DFT results

- OsSbS [No. 14]: HSE06@PBE computed direct band gap 2.078 eV; vs experiment: band gap 1.2 eV (powder, 300 K, handbook value)
- YScN$_2$ (yttrium scandium nitride) [No. 123]: PBE0 computed direct band gap 1.711 eV
- cubic ZrO$_2$ [No. 225]: HSE06 computed direct band gap 5.441 eV; vs experiment: ZrO2 (monoclinic, P21/c): smallest direct gap 5.3 eV (electron energy loss spectroscopy)
- BPO$_4$ [No. 23]: revPBE+D3(BJ) computed direct band gap 6.465 eV
- PbIn$_2$O$_4$ (lead indium oxide) [No. 40]: PBE computed direct band gap 2.514 eV
- NaAuBr2 [R-3m], at 1 GPa: AM05 computed direct band gap 0.987 eV
- Au$_5$HCl$_4$ [No. 139], 1.5 GPa: B3LYP computed direct band gap 1.260 eV
- PbCdSSe [No. 156], -1% [11-20] uniaxial strain: HSE06@PBE computed direct band gap 1.371 eV